Calculated properties

* Y₃Mg₂Pd₂ intermetallic [#65]: DFT-r2SCAN calculated band gap 0.00 eV
* PdF₃ (palladium trifluoride) [#150]: DFT-HSE06 calculated band gap 0.22 eV
* MgSnVCl₆ (magnesium tin vanadium chloride) [#163]: DFT-HSE06 calculated band gap 3.36 eV
* EuGa2(SeO3)4 [P2/m]: DFT-r2SCAN calculated band gap 0.34 eV
* BaMg₂Sn₂O₇ (barium magnesium tin oxide) [#139]: DFT-HSE06 calculated band gap 3.20 eV
* CaRuN₃ (calcium ruthenium nitride) [#10]: DFT-HSE06 calculated band gap 0.00 eV
* Th(C₂O₄)₂·4H₂O [#15]: DFT-HSE06 calculated band gap 5.03 eV
* RbZnNpTe3 [Cmcm]: DFT-HSE06 calculated band gap 1.46 eV
* YCu₂Sb₂ (yttrium copper antimonide) [#63]: DFT-r2SCAN calculated band gap 0.00 eV
* Li₅InCl₈ (lithium indium chloride) [#216]: DFT-HSE06 calculated band gap 3.88 eV
* BaGdAgSe₃ (barium gadolinium silver selenide) [#63]: DFT-HSE06 calculated band gap 2.08 eV
* I₆K₂O₁₈Zr [#148]: DFT-HSE06 calculated band gap 4.74 eV
* NaTl₂Al₃F₁₂ (sodium thallium aluminum fluoride) [#166]: DFT-r2SCAN calculated band gap 6.20 eV
* RbNaSnO₃ (rubidium sodium tin oxide) [#15]: DFT-HSE06 calculated band gap 3.76 eV
* K₃Ag₂CdCl₉ (potassium silver cadmium chloride) [#164]: DFT-HSE06 calculated band gap 0.00 eV
* ZnGaAlS4 [I-4]: GW (G0W0@r2SCAN) calculated band gap 4.61 eV
* ZnAl₂Te₄ (zinc aluminum telluride) [#111]: DFT-HSE06 calculated band gap 2.27 eV
* CaCuO₇P₂ [#2]: r2SCAN+U calculated band gap 2.45 eV
* As₃Fe₄O₂₁ [#35]: r2SCAN+U calculated band gap 1.18 eV
* Sc(OH)Br₂·5H₂O [#2]: r2SCAN+rVV10 calculated band gap 4.62 eV
* Fe₃O₂₄P₆TiV₂ [#1]: r2SCAN+U calculated band gap 0.11 eV
* Hf₂ZrN (hafnium zirconium nitride) [#65]: DFT-r2SCAN calculated band gap 0.00 eV
* Ti₃Ir₂Sn₃ intermetallic [#189]: DFT-r2SCAN calculated band gap 0.00 eV
* C₁₃H₁₅ClO [#2]: DFT-HSE06 calculated band gap 3.51 eV
* C14H20ClIrN2S [P-1]: r2SCAN+rVV10 calculated band gap 2.14 eV
* S₅SeSn₆ [#12]: DFT-HSE06 calculated band gap 0.00 eV
* Ba₆RhPt intermetallic [#38]: r2SCAN+rVV10 calculated band gap 0.00 eV
* BaIn₂Se₄ (barium indium selenide) [#66]: DFT-HSE06 calculated band gap 2.83 eV [expt.: BaIn2Se4 (Fddd): band gap = 2.62 eV (single crystal, 11 K, optical energy gap)]
* MgZn₂Te₃ (magnesium zinc telluride) [#9]: GW (G0W0@r2SCAN) calculated band gap 3.00 eV
* C₁₈H₂₀CuN₆O₁₀ [#2]: DFT-HSE06 calculated band gap 3.59 eV
* RaAl₂Se₄ (radium aluminum selenide) [#97]: DFT-HSE06 calculated band gap 4.08 eV
* ErISe [#59]: DFT-HSE06 (remark: 4f levels left out) calculated band gap 2.99 eV